Relaxed structures from a DFT study of Sc on Al's site in AlF3 (R-3c)

They can include metastable forms and reference structures, such as a clean host or a free molecule. Learned potentials proposed many of the starting structures, and made any amorphous part.

A periodic cell (Al15F48Sc), relaxed in r2SCAN with forces of up to 0.26 eV/Å left:
64
Lattice="-4.884 -8.4593 0 -9.768 0 0 -4.884 -2.8198 -8.323" pbc="T T T"
F -14.239 -9.878 -7.275
F -16.084 -8.105 -7.274
F -11.175 -8.141 -7.31
F -13.626 -7.397 -7.275
F -8.754 -7.319 -7.252
F -6.896 -5.609 -7.312
F -11.222 -3.168 -7.303
F -9.18 -9.755 -7.182
F -11.729 -5.68 -7.246
F -13.621 -4.088 -7.183
F -8.819 -3.921 -7.248
F -6.498 -3.075 -7.187
Al -14.65 -8.46 -6.245
Al -9.758 -8.403 -6.204
Al -12.163 -4.264 -6.203
Al -7.375 -4.252 -6.206
F -15.676 -9.512 -5.209
F -10.778 -9.537 -5.222
F -13.224 -8.82 -5.209
F -15.05 -7.045 -5.208
F -10.252 -7.02 -5.196
F -8.324 -5.373 -5.197
F -5.879 -4.571 -5.231
F -10.718 -4.526 -5.195
F -12.635 -2.808 -5.229
F -8.348 -8.729 -5.119
F -13.152 -5.325 -5.123
F -7.796 -2.867 -5.119
Al -14.649 -5.639 -4.163
Al -9.765 -5.639 -4.163
Al -12.208 -1.41 -4.163
Al -7.324 -1.41 -4.163
F -11.736 -8.412 -3.206
F -6.379 -5.955 -3.202
F -11.184 -2.549 -3.205
F -6.897 -8.471 -3.097
F -8.813 -6.753 -3.13
F -13.653 -6.709 -3.094
F -11.207 -5.906 -3.129
F -9.278 -4.258 -3.13
F -4.482 -4.234 -3.117
F -6.307 -2.458 -3.116
F -3.856 -1.767 -3.116
F -8.753 -1.741 -3.103
Al -12.156 -7.027 -2.12
Al -7.369 -7.015 -2.122
Al -9.773 -2.876 -2.121
Al -4.882 -2.82 -2.081
F -13.034 -8.204 -1.139
F -10.713 -7.36 -1.077
F -5.91 -7.192 -1.144
F -7.802 -5.599 -1.079
F -10.778 -3.96 -1.074
F -3.448 -3.174 -1.051
F -10.352 -1.526 -1.143
F -5.293 -1.401 -1.051
F -8.309 -8.113 -1.023
F -12.637 -5.67 -1.014
F -5.905 -3.882 -1.05
F -8.356 -3.137 -1.015
Al -12.208 -4.23 -0.002
Al -7.324 -4.23 -0.001
Sc -9.766 0 -0.001
Al -4.881 0 -0.001

A periodic cell (Al15F48Sc, charge -2), relaxed in r2SCAN with forces of up to 0.17 eV/Å left:
64
Lattice="-4.884 -8.4593 0 -9.768 0 0 -4.884 -2.8198 -8.323" pbc="T T T"
F -14.202 -9.891 -7.268
F -11.173 -8.169 -7.317
F -16.089 -8.144 -7.279
F -13.636 -7.383 -7.278
F -8.762 -7.289 -7.262
F -6.866 -5.641 -7.293
F -11.232 -3.151 -7.306
F -9.039 -9.728 -7.185
F -11.698 -5.689 -7.249
F -8.856 -3.972 -7.246
F -6.558 -3.094 -7.2
F -13.639 -4.141 -7.13
Al -14.643 -8.468 -6.247
Al -9.73 -8.44 -6.232
Al -12.166 -4.271 -6.207
Al -7.374 -4.256 -6.214
F -10.754 -9.573 -5.229
F -15.648 -9.541 -5.205
F -13.201 -8.796 -5.211
F -15.074 -7.049 -5.216
F -10.249 -7.041 -5.208
F -8.302 -5.4 -5.194
F -5.863 -4.555 -5.225
F -10.699 -4.519 -5.208
F -12.65 -2.817 -5.223
F -8.319 -8.703 -5.111
F -13.117 -5.365 -5.104
F -7.829 -2.876 -5.114
Al -14.641 -5.647 -4.164
Al -9.756 -5.648 -4.166
Al -12.201 -1.419 -4.167
Al -7.319 -1.417 -4.164
F -11.692 -8.418 -3.213
F -6.392 -5.93 -3.216
F -11.197 -2.601 -3.232
F -6.868 -8.479 -3.109
F -8.812 -6.777 -3.126
F -13.655 -6.738 -3.103
F -11.211 -5.894 -3.139
F -9.262 -4.256 -3.123
F -4.444 -4.241 -3.115
F -6.318 -2.495 -3.118
F -3.87 -1.75 -3.126
F -8.77 -1.719 -3.099
Al -12.142 -7.03 -2.118
Al -7.348 -7.026 -2.118
Al -9.792 -2.86 -2.103
Al -4.875 -2.824 -2.083
F -5.886 -7.167 -1.181
F -10.518 -1.581 -1.157
F -12.956 -8.191 -1.131
F -10.661 -7.322 -1.084
F -7.822 -5.606 -1.081
F -10.756 -4.012 -1.073
F -5.884 -3.909 -1.051
F -3.429 -3.145 -1.05
F -5.316 -1.402 -1.062
F -8.289 -8.146 -1.027
F -12.65 -5.646 -1.042
F -8.352 -3.122 -1.011
Al -12.201 -4.236 -0.005
Al -7.318 -4.237 -0.005
Sc -9.753 -0.02 -0.009
Al -4.875 -0.007 -0.003

A periodic cell (Al37F114Sc), relaxed in r2SCAN:
152
Lattice="0 0 -12.4844 7.326 9.8692 4.1615 12.21 -1.4099 -4.1615" pbc="T T T"
F 12.769 0.111 -15.502
Al 12.22 1.474 -14.513
F 6.327 0.327 -13.52
F 11.19 0.355 -13.522
F 8.755 1.058 -13.525
F 11.757 2.856 -13.5
F 13.638 1.136 -13.441
Al 4.883 0.004 -12.485
Al 9.76 -0.001 -12.472
Al 12.211 4.254 -12.466
F 8.334 3.145 -11.453
F 5.891 3.883 -11.455
F 10.782 -1.061 -11.44
F 3.442 -0.357 -11.45
F 8.331 -0.324 -11.42
F 5.292 1.407 -11.436
F 10.189 1.416 -11.444
F 3.44 3.16 -11.44
F 13.224 3.173 -11.439
F 10.774 3.911 -11.435
F 15.664 3.897 -11.443
F 12.639 5.656 -11.435
F 15.602 7.357 -11.412
F 17.938 8.184 -11.342
Al 4.872 2.826 -10.406
Al 9.767 2.826 -10.406
Al 14.657 2.823 -10.401
Al 17.034 7.027 -10.352
Al 12.21 7.063 -10.401
F 2.037 0.001 -9.361
F 6.884 0.007 -9.372
F 11.798 0.001 -9.366
F 3.865 1.757 -9.363
F 8.748 1.76 -9.368
F 13.647 1.752 -9.362
F 6.305 2.494 -9.371
F 11.211 2.493 -9.387
F 4.446 4.226 -9.358
F 9.34 4.235 -9.365
F 14.218 4.224 -9.355
F 6.314 5.912 -9.395
F 11.191 5.99 -9.37
F 8.738 6.71 -9.358
F 13.635 6.709 -9.353
F 11.782 8.47 -9.366
F 16.069 5.935 -9.338
F 16.618 8.423 -9.28
Al 2.445 1.417 -8.311
Al 7.305 1.423 -8.341
Al 12.205 1.417 -8.335
Al 4.888 5.638 -8.324
Al 9.771 5.642 -8.322
Al 14.63 5.628 -8.305
F 10.719 1.099 -7.366
F 3.457 0.337 -7.283
F 8.29 0.33 -7.307
F 13.227 0.356 -7.284
F 1.015 1.062 -7.279
F 5.882 1.078 -7.292
F 2.88 2.816 -7.258
F 7.743 2.825 -7.292
F 12.621 2.816 -7.282
F 5.899 4.583 -7.275
F 10.773 4.553 -7.288
F 15.646 4.556 -7.274
F 8.343 5.31 -7.279
F 13.202 5.298 -7.275
F 10.247 7.014 -7.25
F 15.06 7.046 -7.277
F 5.296 7.066 -7.288
F 13.213 8.797 -7.281
F 8.363 8.623 -7.18
Al 9.718 0.041 -6.294
Al 0 0 -6.242
Al 4.889 -0.002 -6.245
Al 7.337 4.236 -6.245
Al 12.199 4.223 -6.24
Al 9.818 8.419 -6.191
Al 14.646 8.461 -6.239
F 11.173 -0.164 -5.305
F 6.323 -0.338 -5.203
F 4.475 1.413 -5.207
F 9.289 1.445 -5.234
F 14.24 1.393 -5.196
F 11.193 3.149 -5.205
F 6.333 3.161 -5.21
F 3.89 3.904 -5.211
F 8.762 3.906 -5.196
F 13.637 3.877 -5.209
F 6.915 5.643 -5.202
F 11.793 5.634 -5.192
F 16.656 5.643 -5.226
F 13.653 7.381 -5.193
F 18.521 7.397 -5.205
F 6.308 8.104 -5.2
F 11.246 8.13 -5.177
F 16.079 8.122 -5.201
F 8.817 7.36 -5.118
Al 4.905 2.831 -4.18
Al 9.764 2.817 -4.162
Al 14.648 2.822 -4.161
Al 17.091 7.042 -4.174
Al 7.331 7.043 -4.15
Al 12.231 7.037 -4.143
F 2.917 0.036 -3.205
F 7.753 -0.011 -3.118
F 10.797 1.749 -3.126
F 5.901 1.75 -3.132
F 3.467 2.524 -3.146
F 8.345 2.469 -3.114
F 13.222 2.547 -3.089
F 5.318 4.235 -3.13
F 10.195 4.224 -3.119
F 15.09 4.234 -3.126
F 8.325 5.967 -3.097
F 13.231 5.965 -3.114
F 5.889 6.707 -3.122
F 10.788 6.7 -3.117
F 15.671 6.702 -3.121
F 7.738 8.458 -3.118
F 12.652 8.453 -3.112
F 17.498 8.458 -3.124
Al 2.502 1.432 -2.132
Al 7.326 1.397 -2.084
Al 4.879 5.636 -2.084
Al 9.769 5.633 -2.078
Al 14.664 5.633 -2.078
F 1.598 0.275 -1.142
F 3.933 1.102 -1.072
F 11.205 8.783 -1.065
F 6.897 2.804 -1.049
F 8.762 4.548 -1.049
F 3.872 4.562 -1.042
F 13.645 4.577 -1.03
F 6.312 5.287 -1.045
F 11.201 5.314 -1.031
F 16.096 5.299 -1.044
F 9.346 7.043 -1.04
F 14.244 7.052 -1.048
F 16.094 8.816 -1.035
F 8.754 9.521 -1.044
Sc 0 0 0
Al 7.325 4.205 -0.019
Al 9.776 8.46 -0.012
Al 14.652 8.455 0.001
F 7.779 5.603 1.016
F 5.898 7.323 0.957
F 10.78 7.401 1.041
F 8.346 8.104 1.038
F 13.209 8.132 1.035
Al 7.316 6.985 2.029
F 6.766 8.348 3.017

A periodic cell (Al37F114Sc, charge -1, atomic moments summing to 0.7 μB), relaxed in r2SCAN with forces of up to 0.10 eV/Å left:
152
Lattice="0 0 -12.4844 7.326 9.8692 4.1615 12.21 -1.4099 -4.1615" pbc="T T T"
F 12.832 0.106 -15.409
Al 12.226 1.454 -14.509
F 6.342 0.322 -13.508
F 11.181 0.361 -13.494
F 8.755 1.056 -13.519
F 11.75 2.854 -13.501
F 13.64 1.178 -13.391
Sc 0.001 0 -12.483
Al 4.881 0.012 -12.484
Al 9.755 -0.004 -12.465
Al 12.21 4.248 -12.472
F 10.78 -1.056 -11.427
F 3.466 -0.351 -11.438
F 8.328 -0.302 -11.394
F 5.304 1.414 -11.427
F 10.183 1.418 -11.434
F 8.334 3.147 -11.447
F 3.445 3.162 -11.437
F 13.228 3.173 -11.439
F 5.892 3.889 -11.449
F 10.773 3.913 -11.437
F 15.671 3.897 -11.44
F 12.637 5.656 -11.443
F 15.562 7.338 -11.401
F 17.818 8.308 -11.304
Al 4.872 2.831 -10.4
Al 9.77 2.83 -10.4
Al 14.66 2.822 -10.397
Al 12.208 7.068 -10.406
Al 17.044 7.07 -10.372
F 6.875 0.009 -9.367
F 11.803 -0.003 -9.365
F 3.864 1.764 -9.358
F 8.748 1.767 -9.36
F 13.646 1.753 -9.355
F 6.306 2.499 -9.364
F 11.224 2.495 -9.397
F 9.344 4.24 -9.362
F 14.219 4.229 -9.362
F 6.316 5.906 -9.403
F 11.191 5.992 -9.381
F 8.737 6.715 -9.356
F 13.636 6.712 -9.361
F 11.793 8.473 -9.366
F 2.051 0.004 -9.344
F 4.45 4.23 -9.347
F 16.08 5.945 -9.348
F 16.58 8.408 -9.223
Al 2.442 1.423 -8.309
Al 7.304 1.424 -8.335
Al 12.201 1.404 -8.322
Al 14.643 5.636 -8.319
Al 4.899 5.657 -8.322
Al 9.773 5.659 -8.32
F 10.687 1.111 -7.4
F 3.461 0.34 -7.281
F 8.277 0.324 -7.311
F 13.218 0.34 -7.276
F 1.017 1.063 -7.272
F 5.879 1.083 -7.288
F 7.74 2.826 -7.284
F 12.622 2.805 -7.279
F 10.778 4.542 -7.303
F 5.903 4.595 -7.267
F 15.649 4.554 -7.287
F 8.35 5.307 -7.275
F 13.21 5.291 -7.284
F 5.294 7.093 -7.302
F 15.06 7.05 -7.282
F 13.219 8.798 -7.283
F 2.897 2.809 -7.234
F 10.296 6.995 -7.235
F 8.402 8.555 -7.154
Al 9.713 0.041 -6.29
Al 0 0 -6.242
Al 4.891 -0.006 -6.246
Al 7.338 4.241 -6.237
Al 12.198 4.218 -6.248
Al 9.823 8.418 -6.194
Al 14.646 8.465 -6.238
F 11.134 -0.097 -5.331
F 6.317 -0.339 -5.201
F 4.476 1.409 -5.203
F 14.242 1.367 -5.182
F 9.24 1.464 -5.249
F 6.326 3.168 -5.2
F 11.186 3.152 -5.209
F 3.887 3.905 -5.197
F 8.758 3.917 -5.182
F 13.633 3.864 -5.217
F 11.796 5.633 -5.201
F 6.914 5.654 -5.205
F 16.64 5.65 -5.249
F 13.658 7.376 -5.196
F 18.519 7.396 -5.212
F 6.318 8.119 -5.209
F 11.259 8.136 -5.173
F 16.076 8.12 -5.204
F 8.849 7.349 -5.084
Al 4.894 2.824 -4.166
Al 9.764 2.8 -4.164
Al 14.637 2.802 -4.162
Al 17.094 7.036 -4.175
Al 7.335 7.055 -4.162
Al 12.232 7.035 -4.149
F 2.956 0.051 -3.261
F 7.744 -0.014 -3.118
F 5.9 1.748 -3.124
F 10.8 1.744 -3.129
F 3.456 2.514 -3.136
F 8.345 2.467 -3.103
F 13.22 2.554 -3.081
F 5.317 4.231 -3.122
F 10.192 4.219 -3.122
F 15.086 4.23 -3.137
F 8.312 5.964 -3.087
F 13.23 5.96 -3.121
F 5.889 6.706 -3.129
F 10.788 6.693 -3.125
F 15.672 6.696 -3.126
F 7.732 8.462 -3.119
F 12.662 8.45 -3.117
F 17.485 8.455 -3.14
Al 2.492 1.389 -2.112
Al 7.328 1.392 -2.078
Al 4.876 5.637 -2.087
Al 9.766 5.629 -2.084
Al 14.664 5.628 -2.084
F 1.718 0.151 -1.18
F 3.975 1.121 -1.083
F 9.353 7.041 -1.05
F 14.233 7.045 -1.057
F 11.208 8.761 -1.09
F 8.756 9.515 -1.057
F 6.899 2.803 -1.041
F 8.763 4.546 -1.047
F 3.865 4.562 -1.045
F 13.644 4.57 -1.035
F 6.308 5.286 -1.045
F 11.202 5.313 -1.038
F 16.09 5.297 -1.047
F 16.07 8.81 -1.046
Al 7.326 4.211 -0.013
Al 14.655 8.447 0
Al 9.781 8.463 -0.019
F 5.896 7.282 0.907
F 7.786 5.606 1.017
F 10.781 7.403 1.035
F 8.355 8.098 1.01
F 13.194 8.138 1.024
Al 7.31 7.005 2.025
F 6.704 8.352 2.926

A periodic cell (Al15F48Sc), relaxed in HSE06:
64
Lattice="-4.884 -8.4593 0 -9.768 0 0 -4.884 -2.8198 -8.323" pbc="T T T"
F -14.257 -9.878 -7.274
F -16.076 -8.091 -7.273
F -11.168 -8.134 -7.314
F -13.619 -7.41 -7.275
F -6.907 -5.607 -7.314
F -11.225 -3.18 -7.316
F -9.205 -9.766 -7.19
F -8.743 -7.332 -7.247
F -11.743 -5.681 -7.246
F -13.619 -4.063 -7.191
F -8.813 -3.908 -7.246
F -6.474 -3.091 -7.192
Al -14.65 -8.46 -6.244
Al -9.758 -8.409 -6.208
Al -12.168 -4.262 -6.208
Al -7.371 -4.249 -6.208
F -15.682 -9.498 -5.207
F -10.792 -9.532 -5.233
F -13.233 -8.835 -5.209
F -15.032 -7.045 -5.208
F -10.24 -7.023 -5.198
F -8.329 -5.358 -5.197
F -5.881 -4.583 -5.235
F -10.727 -4.536 -5.197
F -12.623 -2.803 -5.235
F -8.356 -8.742 -5.12
F -13.157 -5.308 -5.118
F -7.782 -2.867 -5.12
Al -14.65 -5.64 -4.163
Al -9.766 -5.64 -4.163
Al -12.208 -1.41 -4.163
Al -7.324 -1.41 -4.163
F -11.75 -8.412 -3.206
F -6.375 -5.971 -3.207
F -11.176 -2.537 -3.206
F -6.908 -8.476 -3.091
F -13.651 -6.696 -3.09
F -8.805 -6.743 -3.128
F -11.202 -5.921 -3.128
F -9.291 -4.256 -3.127
F -4.5 -4.234 -3.118
F -6.299 -2.444 -3.116
F -3.85 -1.781 -3.118
F -8.74 -1.747 -3.092
Al -12.16 -7.03 -2.117
Al -7.364 -7.018 -2.118
Al -9.773 -2.871 -2.117
Al -4.882 -2.82 -2.081
F -13.057 -8.188 -1.133
F -10.719 -7.371 -1.079
F -5.912 -7.217 -1.135
F -7.788 -5.598 -1.08
F -10.788 -3.948 -1.079
F -3.456 -3.188 -1.052
F -10.326 -1.514 -1.135
F -5.275 -1.401 -1.051
F -8.306 -8.099 -1.01
F -12.625 -5.672 -1.011
F -5.912 -3.869 -1.05
F -8.363 -3.146 -1.011
Al -12.208 -4.23 -0.001
Al -7.324 -4.23 -0.001
Sc -9.766 0 -0.001
Al -4.882 0 -0.001

A periodic cell (Al15F48Sc, charge -1, net moment 1 μB), relaxed in HSE06:
64
Lattice="-4.884 -8.4593 0 -9.768 0 0 -4.884 -2.8198 -8.323" pbc="T T T"
F -14.251 -9.882 -7.272
F -16.07 -8.088 -7.271
F -11.163 -8.148 -7.328
F -13.613 -7.411 -7.269
F -6.912 -5.602 -7.328
F -11.217 -3.179 -7.314
F -8.739 -7.314 -7.249
F -11.695 -5.713 -7.239
F -8.856 -3.939 -7.246
F -9.117 -9.749 -7.118
F -13.596 -4.169 -7.148
F -6.606 -2.998 -7.149
Al -14.646 -8.464 -6.251
Al -9.745 -8.432 -6.219
Al -12.176 -4.276 -6.218
Al -7.366 -4.221 -6.228
F -5.867 -4.583 -5.255
F -15.684 -9.496 -5.219
F -10.796 -9.545 -5.238
F -13.236 -8.845 -5.219
F -15.022 -7.051 -5.214
F -10.23 -7.029 -5.212
F -8.329 -5.349 -5.205
F -10.73 -4.543 -5.198
F -12.625 -2.803 -5.238
F -8.354 -8.712 -5.074
F -13.126 -5.333 -5.071
F -7.815 -2.891 -5.065
Al -14.649 -5.644 -4.167
Al -9.765 -5.644 -4.167
Al -12.207 -1.414 -4.167
Al -7.323 -1.414 -4.167
F -11.716 -8.397 -3.269
F -6.404 -5.955 -3.263
F -11.176 -2.575 -3.259
F -6.905 -8.485 -3.096
F -13.663 -6.705 -3.08
F -8.8 -6.745 -3.136
F -11.201 -5.939 -3.129
F -9.301 -4.259 -3.122
F -4.508 -4.236 -3.12
F -6.295 -2.443 -3.115
F -3.847 -1.792 -3.115
F -8.735 -1.742 -3.095
Al -12.164 -7.067 -2.106
Al -7.355 -7.012 -2.117
Al -9.786 -2.856 -2.115
Al -4.885 -2.824 -2.083
F -12.926 -8.289 -1.185
F -5.934 -7.119 -1.187
F -10.412 -1.539 -1.214
F -10.675 -7.349 -1.088
F -7.835 -5.575 -1.095
F -10.791 -3.974 -1.085
F -5.917 -3.877 -1.065
F -3.46 -3.2 -1.063
F -5.279 -1.406 -1.062
F -8.313 -8.108 -1.02
F -12.619 -5.685 -1.006
F -8.367 -3.141 -1.006
Al -12.207 -4.234 -0.005
Al -7.323 -4.234 -0.005
Sc -9.764 -0.004 -0.004
Al -4.881 -0.004 -0.006

A periodic cell (Al15F48Sc, charge +1, net moment 1 μB), relaxed in HSE06 with forces of up to 0.11 eV/Å left:
64
Lattice="-4.884 -8.4593 0 -9.768 0 0 -4.884 -2.8198 -8.323" pbc="T T T"
Al -9.773 -2.821 -8.318
Al -7.456 -7.024 -8.208
Sc -4.856 -2.801 -8.237
F -14.284 -9.858 -7.289
F -11.184 -8.175 -7.318
F -16.074 -8.019 -7.303
F -13.632 -7.396 -7.338
F -6.953 -5.592 -7.278
F -11.236 -3.206 -7.327
F -9.173 -9.736 -7.205
F -8.832 -7.302 -7.188
F -11.74 -5.711 -7.249
F -13.622 -4.122 -7.216
F -8.816 -3.878 -7.213
F -6.466 -3.095 -7.155
Al -14.636 -8.435 -6.265
Al -9.8 -8.423 -6.179
Al -12.155 -4.29 -6.211
Al -7.398 -4.229 -6.157
F -10.773 -9.59 -5.252
F -13.199 -8.819 -5.252
F -12.613 -2.808 -5.267
F -15.692 -9.462 -5.245
F -10.311 -7.062 -5.169
F -14.999 -7.032 -5.222
F -8.345 -5.388 -5.195
F -10.717 -4.56 -5.193
F -5.904 -4.577 -5.206
F -8.378 -8.748 -5.117
F -13.155 -5.296 -5.107
F -7.814 -2.857 -5.063
Al -17.084 -9.88 -4.199
Al -12.173 -9.821 -4.185
Al -9.774 -5.692 -4.174
Al -4.88 -5.636 -4.154
F -11.07 -2.557 -3.287
F -11.725 -8.371 -3.226
F -6.36 -6.023 -3.201
F -6.897 -8.532 -3.083
F -8.807 -6.787 -3.14
F -13.633 -6.668 -3.067
F -11.178 -5.881 -3.084
F -9.231 -4.307 -3.133
F -4.518 -4.234 -3.105
F -6.307 -2.406 -3.107
F -3.8 -1.829 -3.12
F -8.726 -1.598 -3.091
Al -9.615 -2.851 -2.308
Al -7.367 -7.057 -2.128
Al -12.155 -7.016 -2.111
Al -4.884 -2.812 -2.087
F -13.101 -8.17 -1.139
F -10.743 -7.381 -1.068
F -5.917 -7.344 -1.143
F -7.756 -5.613 -1.104
F -8.331 -3.125 -1.093
F -10.472 -1.738 -1.081
F -5.255 -1.401 -1.054
F -8.315 -8.105 -1.004
F -12.544 -5.59 -1.002
F -5.9 -3.871 -1.049
F -10.74 -3.681 -1.001
F -3.459 -3.184 -1.024
Al -7.305 -4.247 -0.019

A periodic cell (Al15F48Sc), relaxed in DD-RSH-CAM:
64
Lattice="-4.884 -8.4593 0 -9.768 0 0 -4.884 -2.8198 -8.323" pbc="T T T"
F -14.393 -9.876 -7.277
F -16.006 -7.975 -7.276
F -11.104 -8.039 -7.327
F -13.554 -7.527 -7.279
F -7.021 -5.599 -7.327
F -11.177 -3.283 -7.331
F -9.31 -9.769 -7.169
F -8.675 -7.423 -7.226
F -11.855 -5.694 -7.226
F -13.57 -3.971 -7.17
F -8.768 -3.804 -7.226
F -6.419 -3.181 -7.171
Al -14.65 -8.459 -6.244
Al -9.76 -8.405 -6.201
Al -12.164 -4.262 -6.201
Al -7.374 -4.251 -6.201
F -15.749 -9.381 -5.207
F -10.861 -9.433 -5.242
F -13.301 -8.953 -5.21
F -14.895 -7.045 -5.209
F -10.141 -7.022 -5.194
F -8.38 -5.271 -5.192
F -5.933 -4.692 -5.243
F -10.776 -4.622 -5.194
F -12.503 -2.794 -5.243
F -8.42 -8.837 -5.106
F -13.207 -5.204 -5.103
F -7.668 -2.875 -5.106
Al -14.65 -5.639 -4.163
Al -9.766 -5.64 -4.163
Al -12.208 -1.41 -4.163
Al -7.324 -1.41 -4.163
F -11.864 -8.404 -3.219
F -6.325 -6.076 -3.223
F -11.111 -2.442 -3.219
F -7.028 -8.485 -3.083
F -8.756 -6.657 -3.132
F -13.599 -6.588 -3.083
F -11.152 -6.008 -3.134
F -9.391 -4.257 -3.131
F -4.636 -4.234 -3.116
F -6.231 -2.326 -3.115
F -3.783 -1.898 -3.118
F -8.671 -1.846 -3.083
Al -12.157 -7.028 -2.125
Al -7.368 -7.017 -2.124
Al -9.772 -2.874 -2.124
Al -4.882 -2.82 -2.082
F -13.113 -8.098 -1.154
F -5.961 -7.308 -1.156
F -10.221 -1.51 -1.156
F -10.763 -7.476 -1.1
F -7.676 -5.585 -1.1
F -10.857 -3.856 -1.099
F -8.354 -7.996 -0.995
F -12.511 -5.68 -0.999
F -5.977 -3.752 -1.046
F -3.525 -3.304 -1.049
F -8.427 -3.24 -0.998
F -5.139 -1.403 -1.048
Al -12.208 -4.23 -0.001
Al -7.324 -4.23 -0.001
Sc -9.766 0 -0.001
Al -4.882 0 -0.001

A periodic cell (Al15F48Sc, charge -1, net moment 1 μB), relaxed in DD-RSH-CAM:
64
Lattice="-4.884 -8.4593 0 -9.768 0 0 -4.884 -2.8198 -8.323" pbc="T T T"
F -14.384 -9.881 -7.275
F -11.096 -8.063 -7.349
F -16.003 -7.977 -7.277
F -13.548 -7.527 -7.274
F -7.018 -5.591 -7.345
F -11.184 -3.278 -7.34
F -8.672 -7.391 -7.221
F -11.801 -5.727 -7.213
F -8.821 -3.84 -7.216
F -9.198 -9.758 -7.077
F -13.572 -4.088 -7.111
F -6.544 -3.076 -7.112
Al -14.647 -8.464 -6.25
Al -9.746 -8.428 -6.208
Al -12.174 -4.273 -6.206
Al -7.369 -4.231 -6.213
F -5.916 -4.69 -5.259
F -15.752 -9.381 -5.223
F -10.865 -9.449 -5.247
F -13.304 -8.964 -5.222
F -14.888 -7.052 -5.216
F -10.148 -7.025 -5.209
F -8.374 -5.279 -5.2
F -10.768 -4.615 -5.196
F -12.513 -2.788 -5.25
F -8.418 -8.79 -5.043
F -13.167 -5.234 -5.048
F -7.71 -2.905 -5.042
Al -14.649 -5.643 -4.167
Al -9.765 -5.644 -4.167
Al -12.207 -1.414 -4.167
Al -7.323 -1.414 -4.167
F -11.821 -8.382 -3.292
F -6.363 -6.054 -3.286
F -11.113 -2.496 -3.29
F -7.017 -8.5 -3.083
F -8.763 -6.673 -3.138
F -13.614 -6.597 -3.075
F -11.157 -6.009 -3.135
F -9.384 -4.263 -3.127
F -4.641 -4.236 -3.117
F -6.226 -2.323 -3.111
F -3.777 -1.906 -3.11
F -8.666 -1.838 -3.086
Al -12.162 -7.057 -2.121
Al -7.358 -7.014 -2.129
Al -9.784 -2.861 -2.127
Al -4.883 -2.824 -2.084
F -10.332 -1.53 -1.257
F -12.987 -8.211 -1.222
F -5.959 -7.2 -1.225
F -10.71 -7.447 -1.119
F -7.728 -5.561 -1.12
F -10.859 -3.896 -1.114
F -5.981 -3.761 -1.06
F -3.527 -3.311 -1.057
F -5.145 -1.407 -1.058
F -8.346 -8.011 -0.994
F -12.514 -5.696 -0.99
F -8.434 -3.225 -0.985
Al -12.207 -4.234 -0.005
Al -7.323 -4.234 -0.005
Sc -9.762 -0.004 -0.004
Al -4.881 -0.004 -0.006

A periodic cell (Al15F48Sc, charge +1, net moment 1 μB), relaxed in DD-RSH-CAM:
64
Lattice="-4.884 -8.4593 0 -9.768 0 0 -4.884 -2.8198 -8.323" pbc="T T T"
Al -12.194 -7.064 -8.321
Al -7.334 -7.041 -8.315
Sc -9.686 -11.079 -8.163
F -11.035 -8.08 -7.382
F -6.973 -5.535 -7.407
F -14.427 -9.881 -7.279
F -15.982 -7.924 -7.296
F -13.513 -7.565 -7.278
F -11.177 -3.317 -7.337
F -8.658 -7.347 -7.166
F -11.856 -5.723 -7.209
F -13.571 -3.998 -7.237
F -8.735 -3.776 -7.23
F -9.092 -9.669 -7.09
F -6.368 -3.148 -7.134
Al -14.648 -8.461 -6.25
Al -9.741 -8.349 -6.161
Al -12.157 -4.278 -6.205
Al -7.372 -4.25 -6.199
F -10.853 -9.45 -5.288
F -8.393 -5.341 -5.27
F -12.513 -2.778 -5.274
F -15.783 -9.356 -5.223
F -13.319 -8.993 -5.202
F -14.864 -7.046 -5.217
F -10.258 -7.018 -5.2
F -5.951 -4.711 -5.242
F -10.77 -4.611 -5.171
F -13.217 -5.173 -5.111
F -7.681 -2.904 -5.062
F -8.451 -8.767 -5.002
Al -17.093 -9.87 -4.173
Al -12.195 -9.865 -4.172
Al -9.758 -5.692 -4.198
Al -14.651 -5.644 -4.165
F -11.027 -2.466 -3.25
F -11.872 -8.387 -3.248
F -8.744 -6.728 -3.179
F -6.313 -6.13 -3.22
F -9.241 -4.348 -3.185
F -13.578 -6.566 -3.083
F -11.113 -5.979 -3.091
F -4.67 -4.241 -3.114
F -6.223 -2.296 -3.121
F -3.733 -1.943 -3.107
F -6.968 -8.554 -3.01
F -8.688 -1.829 -3.007
Al -9.697 -3.032 -2.245
Al -12.157 -7.028 -2.129
Al -7.371 -7.032 -2.126
Al -4.884 -2.822 -2.086
F -13.182 -8.126 -1.194
F -10.806 -7.512 -1.093
F -5.965 -7.357 -1.115
F -7.67 -5.573 -1.133
F -10.847 -3.78 -1.143
F -6.02 -3.721 -1.064
F -10.724 -1.417 -1.104
F -5.109 -1.406 -1.053
F -8.366 -7.976 -0.994
F -12.504 -5.69 -0.967
F -3.536 -3.336 -1.049
F -8.501 -3.2 -0.971
Al -4.887 -0.006 -0.002
